PET-OMat-S (machine-learned potential) predicts that BaAu2Cu3 [P6/mmm, hexagonal] has a lowest zone-centre optic mode frequency (negative when imaginary) of 47.46 cm⁻¹.
r2SCAN+D3(BJ)-ATM gives LaTaO4 [I4_1/a, tetragonal] (under 1.5 GPa pressure) a lowest zone-centre optic mode frequency (negative when imaginary) of 62.78 cm⁻¹, a relative permittivity εr (electronic contribution, averaged over directions) of 4.195, a polarization-averaged long-wavelength refractive index of 2.048 and a birefringence n∥ − n⊥ relative to the optic axis of -0.034. When LaTaO4 (monoclinic P21/c) at ambient pressure is measured, the electronic permittivity is 4.63 (ceramic, 300 K, infrared reflectivity fit).
PBEsol predicts that Pb2MgSn2S5 [R-3m] has a lowest zone-centre optic mode frequency (negative when imaginary) of 37.73 cm⁻¹.
PBEsol predicts that CuAgZnSiSTe3 [P1] (+1.6% biaxial strain in the (001) plane, other dimensions held) has a lowest zone-centre optic mode frequency (negative when imaginary) of 44.43 cm⁻¹.
PBEsol gives Ag2HgSiS2Se2 [Fmm2, orthorhombic] a lowest zone-centre optic mode frequency (negative when imaginary) of 14.21 cm⁻¹.
r²SCAN predicts that HfZr2Ni [P4/mmm, tetragonal] has a lowest zone-centre optic mode frequency (negative when imaginary) of 100.6 cm⁻¹.
PBEsol predicts that ZrSiC2 [P6_3mc, hexagonal] has a lowest zone-centre optic mode frequency (negative when imaginary) of 41.89 cm⁻¹.
WC predicts that B2NP [P3m1] has a lowest zone-centre optic mode frequency (negative when imaginary) of 265.4 cm⁻¹.
r²SCAN predicts that BeMgZn2S4 [P-42m] (-1.5% biaxial strain in the (100) plane) has a lowest zone-centre optic mode frequency (negative when imaginary) of 93.98 cm⁻¹, a relative permittivity εr (electronic contribution, averaged over directions) of 4.899 and a polarization-averaged long-wavelength refractive index of 2.213.
r²SCAN gives CoRh2In [Fm-3m, cubic] a lowest zone-centre optic mode frequency (negative when imaginary) of 161.3 cm⁻¹.
PET-MAD-S 1.6 (machine-learned potential) gives Fr2WOCl5 [I4mm, tetragonal] ((001) plane strained biaxially by +3%) a lowest zone-centre optic mode frequency (negative when imaginary) of -37.55 cm⁻¹.
PBEsol predicts that PtAgCu2 [Fm-3m, cubic] has a lowest zone-centre optic mode frequency (negative when imaginary) of 130.4 cm⁻¹.